Simulation summary

At the HSE06 level, MgCu$_{2}$O$_{3}$ [Cmmm, #65] shows a calculated energy gap of 0.00 eV. Measurements on MgCu2O3 (Pmmn) find a band gap of 1.0 eV.
At the MACE-MPA-0 (machine-learned potential) level, trinickel boride [I$\bar{4}$2m, #121] (remark: without LO-TO splitting) shows a highest optical phonon frequency at Γ of 505 cm-1.
At the HSE06 level, CuInSn6 [R-3] (-3.6% uniaxial strain along [1-100], other dimensions held) shows a calculated energy gap of 0.00 eV.
At the PET-OMat-S (machine-learned potential) level, Mn$_{5}$Co [Amm2, #38] shows a Hill-averaged shear modulus G$_{H}$ of 108.7 GPa, a VRH Young's modulus of 278.1 GPa, a polycrystalline Poisson's ratio ν (Hill average) of 0.280, a longitudinal sound speed in the polycrystalline material of 6.376 km s⁻¹, a S-wave velocity of the polycrystalline material of 3.525 km s⁻¹ and a Debye temperature from elastic constants of 533.0 K.
At the MACE-MPA-0 (machine-learned potential) level, RuSi2 [P4/mmm] shows a K$_{0}$ of 202 GPa.
At the PBEsol level, Be$_{6}$CdHgS$_{8}$ [F$\bar{4}$3m, #216] shows a heat of formation of -0.83 eV per atom.
At the rVV10 level, C$_{12}$H$_{14}$Ru [P2$_{1}$2$_{1}$2$_{1}$, #19] (at 1.5 GPa) shows a calculated energy gap of 2.81 eV.
According to HSE06+D3, C14H14Cl2ZnN2O [P-1] has a calculated smallest direct gap of 2.868 eV.
At the AM05 level, GeSiO$_{4}$ [Fdd2, #43] (+1.5% uniaxial strain along [001]) shows a calculated energy gap of 4.53 eV.
At the MGGAC level, Pd2Co3In3 [P-62m] (on the lattice of Pd2Au3In3) (remark: doubtful) shows an average DOS within approximately ±0.2 eV of the Fermi level of 0.338 states/eV per atom.
At the LDA level, KNaTlPO$_{4}$ [I$\bar{4}$, #82] shows an electron band mass of 0.78 m_0.
At the r2SCAN level, wolframite-type scandium tantalate [P2/c, #13] (-1.2% uniaxial strain along [010]) (remark: doubtful) shows an electron band mass of 2.34 m_0.
At the MACE-MPA-0 (machine-learned potential) level, AuSnCo$_{6}$In$_{4}$ [P3m1, #156] shows a second-order elastic constant C$_{44}$ of 15.40 GPa, a polycrystalline Poisson's ratio ν (Hill average) of 0.401, a longitudinal sound speed in the polycrystalline material of 3.447 km s⁻¹, a S-wave velocity of the polycrystalline material of 1.400 km s⁻¹ and a Debye temperature from elastic constants of 185.1 K.
According to MACE-MPA-0 (machine-learned potential), V$_{3}$B$_{4}$ [Immm, #71] (+3% uniaxial strain along [001]) has a volume per atom of 8.8 A^3/atom. Experimentally, unstrained V3B4 (Immm) has a volume of 8.52 Å³/atom (diffraction).
At the HISS level, V6SnSi [Pm-3] (remark: doubtful: the cells may be in different spin or electronic states, so their differences needn't come from the stated change) shows an average DOS within approximately ±0.2 eV of the Fermi level of 0.928 states/eV per atom.
According to PBEsol, B$_{4}$P$_{3}$Bi [Amm2, #38] has a frequency of the lowest Γ-point optical mode (negative values denote imaginary frequencies) of 97.61 cm-1.
At the r2SCAN level, HfSn$_{4}$S$_{8}$Se$_{2}$ [P3m1, #156] (remark: doubtful: it includes the strain energy of another functional's geometry) shows a heat of formation of -0.74 eV per atom.
According to r2SCAN, Ag2Li2TiS4 [I-42m] has a calculated energy gap of 2.07 eV.
According to LDA, ZnAl$_{2}$SnN$_{4}$ [Pm, #6] has a heat of formation of -0.95 eV per atom.
According to PBEsol, Ga4AlP5 [I-4m2] has a volume per atom of 20.2 A^3/atom.
At the HSEsol level, SnSi$_{3}$ [Pmmn, #59] shows a calculated smallest direct gap of 0.894 eV.
At the PET-OMat-S (machine-learned potential) level, Ag5NiSn2 [R3m] shows a frequency of the lowest Γ-point optical mode (negative values denote imaginary frequencies) of 29.72 cm-1.
According to PET-OMat-S (machine-learned potential), Ti$_{2}$PdNiSi$_{4}$ [Pm, #6] (remark: without LO-TO splitting) has a highest optical phonon frequency at Γ of 394 cm-1.
At the PBEsol level, YGe$_{2}$TaO$_{8}$ [I$\bar{4}$m2, #119] shows a lattice parameter along the a axis of 6.777 Å, a c-axis lattice parameter of 6.235 Å, a theoretical density of 6.299 g cm⁻³, a mean nearest-neighbour (NN) spacing of 1.832 Å, a shortest Y–neighbor distance in the first coordination shell of 2.208 Å and a distance from Y to its farthest first-shell neighbor of 2.384 Å.